Simulation summary

Bi2I5Br (P1) by rVV10 → atomic volume 41.8 A^3/atom
Mo1 O4 Sr1 (P21/c, monoclinic) by PBEsol → atomic volume 15.3 A^3/atom [expt.: Mo1 O4 Sr1 (I41/a): volume 14.59 Å³/atom (diffraction)]
Sn1 Ta2 W1 (Ama2, orthorhombic) by WC → atomic volume 17.6 A^3/atom
Ge3C5 (Cm) by PET-OMAD-S+D3(BJ) (machine-learned potential) → atomic volume 10.1 A^3/atom